Within Boltzmann equation in r²SCAN, Fe2TiO5 (Cmcm) is found to have a ratio of coherence conductivity κ_c to total lattice thermal conductivity κ_L at 300 K (BTE with the r2SCAN functional) of 9.62 % and a ⟨Γ/ω⟩ (phonon BTE, r2SCAN, 300 K) of 3.72 %.

Within Boltzmann equation in r²SCAN, BeGeAs₂ (I-42d) is found to have a ratio of coherence conductivity κ_c to total lattice thermal conductivity κ_L at 300 K (BTE with the r2SCAN functional) of 0.30 %, an anisotropy factor κ_lat(max)/κ_lat(min) at T = 300 K from the BTE with the r2SCAN meta-GGA of 1.03, a lowest principal lattice thermal conductivity at 300 K from the phonon Boltzmann equation with r2SCAN force constants of 45.17 W/m·K, a ⟨Γ/ω⟩ (phonon BTE, r2SCAN, 300 K) of 0.24 % and a κ_l,avg (300 K, phonon BTE, r2SCAN) of 46.10 W/m·K.

Within Boltzmann equation in r²SCAN, BaMgF₄ (Cmc2₁) is found to have a ratio of coherence conductivity κ_c to total lattice thermal conductivity κ_L at 300 K (BTE with the r2SCAN functional) of 26.01 %, an anisotropy factor κ_lat(max)/κ_lat(min) at T = 300 K from the BTE with the r2SCAN meta-GGA of 1.58, a lowest principal lattice thermal conductivity at 300 K from the phonon Boltzmann equation with r2SCAN force constants of 1.26 W/m·K, a ⟨Γ/ω⟩ (phonon BTE, r2SCAN, 300 K) of 6.02 % and a Tr(κ_L)/3 (r2SCAN, T = 300 K) of 1.69 W/m·K.

In2Zr3Te6 (C2/m) was studied in Boltzmann equation in r²SCAN, where its ratio of coherence conductivity κ_c to total lattice thermal conductivity κ_L at 300 K (BTE with the r2SCAN functional) equals 24.28 % and its mean relative phonon linewidth at 300 K (r2SCAN) equals 5.8 %.

La₃FeO₆ (Cmc2₁) was studied in Boltzmann equation in r²SCAN, where its ratio of coherence conductivity κ_c to total lattice thermal conductivity κ_L at 300 K (BTE with the r2SCAN functional) equals 11.91 % and its ⟨Γ/ω⟩ (phonon BTE, r2SCAN, 300 K) equals 2.58 %.

Within Boltzmann equation in r²SCAN+rVV10, chalcopyrite LiGaTe₂ is found to have a ratio of coherence conductivity κ_c to total lattice thermal conductivity κ_L at 300 K (BTE with the r2SCAN functional) of 1.00 %, an anisotropy factor κ_lat(max)/κ_lat(min) at T = 300 K from the BTE with the r2SCAN meta-GGA of 1.36, a lowest principal lattice thermal conductivity at 300 K from the phonon Boltzmann equation with r2SCAN force constants of 5.28 W/m·K, a ⟨Γ/ω⟩ (phonon BTE, r2SCAN, 300 K) of 1.00 % and an average κ_lat (r2SCAN+vdW, 300 K) of 5.9 W/m·K.

Within Boltzmann equation in r²SCAN, ordered Ge₀.₇₅Si₀.₂₅O₂ (P3₂21) is found to have a ratio of coherence conductivity κ_c to total lattice thermal conductivity κ_L at 300 K (BTE with the r2SCAN functional) of 10.00 %, an anisotropy factor κ_lat(max)/κ_lat(min) at T = 300 K from the BTE with the r2SCAN meta-GGA of 2.40, a lowest principal lattice thermal conductivity at 300 K from the phonon Boltzmann equation with r2SCAN force constants of 3.62 W/m·K, a mean relative phonon linewidth at 300 K (r2SCAN) of 1.6 % and a Tr(κ_L)/3 (r2SCAN, T = 300 K) of 5.31 W/m·K.

ordered Cd₀.₈Zn₀.₂O (I-4) was studied in Boltzmann equation in r²SCAN, where its ratio of coherence conductivity κ_c to total lattice thermal conductivity κ_L at 300 K (BTE with the r2SCAN functional) equals 2.56 %, its anisotropy factor κ_lat(max)/κ_lat(min) at T = 300 K from the BTE with the r2SCAN meta-GGA equals 1.06, its lowest principal lattice thermal conductivity at 300 K from the phonon Boltzmann equation with r2SCAN force constants equals 7.51 W/m·K, its ⟨Γ/ω⟩ (phonon BTE, r2SCAN, 300 K) equals 1.31 % and its Tr(κ_L)/3 (r2SCAN, T = 300 K) equals 7.82 W/m·K.

HgBeTe₂ (I-42d) was studied in Boltzmann equation in r²SCAN, where its ratio of coherence conductivity κ_c to total lattice thermal conductivity κ_L at 300 K (BTE with the r2SCAN functional) equals 5.32 %, its anisotropy factor κ_lat(max)/κ_lat(min) at T = 300 K from the BTE with the r2SCAN meta-GGA equals 1.17, its lowest principal lattice thermal conductivity at 300 K from the phonon Boltzmann equation with r2SCAN force constants equals 1.47 W/m·K, its ⟨Γ/ω⟩ (phonon BTE, r2SCAN, 300 K) equals 2.49 % and its Tr(κ_L)/3 (r2SCAN, T = 300 K) equals 1.6 W/m·K.

Li₄WO₅ (I4) was studied in Boltzmann equation in r²SCAN, where its ratio of coherence conductivity κ_c to total lattice thermal conductivity κ_L at 300 K (BTE with the r2SCAN functional) equals 13.85 %, its anisotropy factor κ_lat(max)/κ_lat(min) at T = 300 K from the BTE with the r2SCAN meta-GGA equals 1.45, its lowest principal lattice thermal conductivity at 300 K from the phonon Boltzmann equation with r2SCAN force constants equals 3.57 W/m·K, its ⟨Γ/ω⟩ (phonon BTE, r2SCAN, 300 K) equals 6.32 % and its Tr(κ_L)/3 (r2SCAN, T = 300 K) equals 4.1 W/m·K.

Sr₃(BO₃)₂ (R-3c) was studied in Boltzmann equation in r²SCAN, where its ratio of coherence conductivity κ_c to total lattice thermal conductivity κ_L at 300 K (BTE with the r2SCAN functional) equals 35.00 %, its anisotropy factor κ_lat(max)/κ_lat(min) at T = 300 K from the BTE with the r2SCAN meta-GGA equals 1.13, its lowest principal lattice thermal conductivity at 300 K from the phonon Boltzmann equation with r2SCAN force constants equals 1.25 W/m·K, its ⟨Γ/ω⟩ (phonon BTE, r2SCAN, 300 K) equals 4.50 % and its Tr(κ_L)/3 (r2SCAN, T = 300 K) equals 1.36 W/m·K.

forsterite (Mg₂SiO₄) (Pnma) was studied in Boltzmann equation in r²SCAN, where its ratio of coherence conductivity κ_c to total lattice thermal conductivity κ_L at 300 K (BTE with the r2SCAN functional) equals 4.78 %, its anisotropy factor κ_lat(max)/κ_lat(min) at T = 300 K from the BTE with the r2SCAN meta-GGA equals 2.14, its lowest principal lattice thermal conductivity at 300 K from the phonon Boltzmann equation with r2SCAN force constants equals 6.54 W/m·K and its ⟨Γ/ω⟩ (phonon BTE, r2SCAN, 300 K) equals 1.18 %.

Within Boltzmann equation in r²SCAN+rVV10, SnS2 (R-3m) is found to have a ratio of coherence conductivity κ_c to total lattice thermal conductivity κ_L at 300 K (BTE with the r2SCAN functional) of 1.31 %, a ⟨Γ/ω⟩ (phonon BTE, r2SCAN, 300 K) of 1.88 % and an average κ_lat (r2SCAN+vdW, 300 K) of 10.2 W/m·K. In the lab, SnS2 (P-3m1) shows a thermal conductivity of 3.45 W/(m K) (nanostructure, 16 nm, in the basal plane, 295 K, microfabricated thermoelectric measurement platform).

stannite CuZn₂GaSe₄ (I-42m) was studied in Boltzmann equation in r²SCAN, where its ratio of coherence conductivity κ_c to total lattice thermal conductivity κ_L at 300 K (BTE with the r2SCAN functional) equals 1.86 %, its anisotropy factor κ_lat(max)/κ_lat(min) at T = 300 K from the BTE with the r2SCAN meta-GGA equals 1.07, its lowest principal lattice thermal conductivity at 300 K from the phonon Boltzmann equation with r2SCAN force constants equals 9.19 W/m·K, its ⟨Γ/ω⟩ (phonon BTE, r2SCAN, 300 K) equals 1.37 %, its κ_l,avg (300 K, phonon BTE, r2SCAN) equals 9.41 W/m·K and its mean phonon thermal conductivity κ_ph at 300 K and 20 nm grain size calculated with the r2SCAN functional equals 2.23 W/m·K.

Within Boltzmann equation in r²SCAN, RbGe (I4₁/acd) is found to have a ratio of coherence conductivity κ_c to total lattice thermal conductivity κ_L at 300 K (BTE with the r2SCAN functional) of 38.09 %, an anisotropy factor κ_lat(max)/κ_lat(min) at T = 300 K from the BTE with the r2SCAN meta-GGA of 1.14, a lowest principal lattice thermal conductivity at 300 K from the phonon Boltzmann equation with r2SCAN force constants of 0.35 W/m·K, a ⟨Γ/ω⟩ (phonon BTE, r2SCAN, 300 K) of 3.74 % and a κ_l,avg (300 K, phonon BTE, r2SCAN) of 0.38 W/m·K.

Within Boltzmann equation in r²SCAN, Ba3W2O9 (R-3c) is found to have a ratio of coherence conductivity κ_c to total lattice thermal conductivity κ_L at 300 K (BTE with the r2SCAN functional) of 23.59 %, a lattice thermal conductivity anisotropy κ_max/κ_min at 300 K (r2SCAN) of 1.18, a lattice thermal conductivity along the least conductive direction at 300 K (r2SCAN) of 1.39 W/m·K, a mean relative phonon linewidth at 300 K (r2SCAN) of 3.8 % and a κ_l,avg (300 K, phonon BTE, r2SCAN) of 1.47 W/m·K.